Sc4GeSe3 [I4/mmm]
functional: DFT (r2SCAN)
E_surf for the lowest-energy termination of the most easily formed face: 0.61 J/m^2
WF of the most easily formed facet in its most stable termination: 3.23 eV

Ba16LaCu7NbTe7O48 [Cmmm]
functional: r2SCAN+U
ΔH_f: -2.24 eV per atom

ordered CaHg2.5Cd2.5O6HCl [R3m], (0001) slab
functional: band alignment in G0W0 (on r2SCAN's bands)
ionization energy (G0W0): 9.41 eV
E_vac − E_CBM (G_0W_0): 6.31 eV

trizinc tellurate [R-3]
functional: hybrid DFT (HSE06)
calculated minimum direct band gap: 3.54 eV

Nb10S16F3 [P3m1]
functional: r2SCAN+rVV10
ΔH_f: -1.54 eV per atom

NaCdAlP2 [P2/m]
functional: DFT (r2SCAN)
calculated band gap: 1.64 eV

Mg2AlO2(BO3) [Pbam], (201) slab
functional: r2SCAN+rVV10
remark: may be polar
surface energy per unit area: 1.75 J/m^2

Cu12Cd6Sn5MoTe17Se6Br [P1]
functional: r2SCAN+rVV10
volume per atom: 27.9 Å^3/atom

brannerite-type zinc metavanadate
functional: DD-RSH-CAM with spin-orbit coupling
calculated band gap: 4.86 eV
measured: band gap = 2.09 eV (powder, diffuse reflectance)

GaZr4P2Te4 [Pmma]
functional: DFT (r2SCAN)
volume per atom: 25.7 Å^3/atom

LaRuInH2 [P63/mmc]
functional: DFT (r2SCAN)
mass per unit volume: 7.41 g/cm3
energy relative to competing phases: 50 meV per atom
cohesive energy: 3.94 eV per atom
total DOS at the Fermi energy: 0.43 per eV per atom

Fe2AlV3O12 [Cmcm], (010) slab
functional: r2SCAN+U
ionisation energy: 8.53 eV